Computed values

SevenNet-l3i5 (machine-learned potential) run on Na2BePbP2 (space group P3m1) finished: volume = 22.1 Å³ per atom
rVV10 run on triclinic C16H12N8Se2 (space group P-1), pressure: 4.5 GPa finished: volume = 8.9 Å³ per atom
r2SCAN run on tetragonal Ba2Mo2O5P (space group P4/mmm) finished: volume = 14.7 Å³ per atom
r2SCAN run on tetragonal ScSiY (space group I4/mmm) finished: volume = 22.9 Å³ per atom
MACE-MPA-0 (machine-learned potential) run on trigonal GaIn5P3Sb3 (space group P3m1) finished: volume = 30.2 Å³ per atom
HSE06 run on Be2Ge2P3As (space group C2) finished: volume = 17.9 Å³ per atom
HSE06 run on rhombohedral Cl5CuNa4 (space group R3m) finished: volume = 27.6 Å³ per atom
SOGGA11 run on In4GaP4Sb (space group R3m) finished: volume = 26.8 Å³ per atom
r2SCAN run on trigonal AgAl3Ni2 (space group P3m1) finished: volume = 13.8 Å³ per atom
PBEsol run on Li2HgSiSeTe3 (space group P1) finished: volume = 28.6 Å³ per atom
PBEsol run on rhombohedral CCo3 (space group R-3c) finished: volume = 9.2 Å³ per atom
LDA run on tetragonal BrH4P (space group P4/nmm) finished: volume = 11.5 Å³ per atom
MACE-MPA-0 (machine-learned potential) run on tetragonal FeNaP (space group P4/nmm), pressure: 1.5 GPa finished: volume = 15.7 Å³ per atom
HSE06 run on Ta8Ru3In (space group P4/mmm) finished: volume = 17.1 Å³ per atom
GFN1-xTB (tight binding) run on β-W finished: volume = 17.7 Å³ per atom; vs expt.: volume = 16.42 Å³/atom (diffraction)
r2SCAN run on cubic NV4 (space group Pm-3m), (110) biaxial strain, ε = -1% finished: volume = 12.0 Å³ per atom
r²SCAN+D3(BJ) run on monoclinic Ge2SSe5Sn (space group Cm) finished: volume = 23.6 Å³ per atom
PET-OMAD-S (machine-learned potential) run on Au2SnSb (space group Fd-3m) finished: volume = 22.6 Å³ per atom
HSE06 run on tetragonal Ge3Mo4Ti (space group I4/mmm) finished: volume = 15.1 Å³ per atom
MACE-MPA-0 (machine-learned potential) run on cubic GaLiPtZr (space group F-43m) finished: volume = 15.8 Å³ per atom
PBEsol run on W3Mo2 (space group Fmmm), -1.5% uniaxial strain along [001] finished: volume = 15.5 Å³ per atom
rev-vdW-DF2 run on trigonal Ga2In4SSe5 (space group P3m1), pressure: 6 GPa finished: volume = 24.0 Å³ per atom
MACE-MPA-0 (machine-learned potential) run on monoclinic AgInSeTe (space group C2) finished: volume = 32.0 Å³ per atom
M06-SX run on B1 SeY, +1.6% uniaxial deformation along [001] finished: volume = 24.1 Å³ per atom; vs expt.: unstrained SeY (Fm-3m): volume = 23.19 Å³/atom (diffraction)
vdW-DF3-opt1 run on orthorhombic SSn (space group Imm2) finished: volume = 24.2 Å³ per atom; vs expt.: SSn (Pnma): volume = 24.54 Å³/atom (diffraction)
PBEsol run on tetragonal Bi2InZn2 (space group I4/mmm) finished: volume = 25.2 Å³ per atom
PBEsol run on monoclinic Cd2GeP4Sn (space group C2) finished: volume = 23.6 Å³ per atom
HISS run on rhombohedral InMn2O6Ta (space group R3) finished: volume = 11.7 Å³ per atom
BLYP+D3(BJ) run on monoclinic ordered BBr1.5I1.5 (space group Pm), pressure: 4 GPa finished: volume = 26.6 Å³ per atom
GFN1-xTB (tight binding) run on 8H-SiC (space group P63mc) finished: volume = 11.3 Å³ per atom; vs expt.: volume = 10.34 Å³/atom (8-layer polytype, diffraction)
rVV10 run on triclinic C20H10N4O2 (space group P-1), pressure: 1 GPa finished: volume = 9.4 Å³ per atom; vs expt.: C20H10N4O2 (P-1) at ambient pressure: volume = 10.30 Å³/atom (296 K, diffraction)
SevenNet-0 (machine-learned potential) run on tetragonal Cl3CsLi2 (space group P-4m2) finished: volume = 26.1 Å³ per atom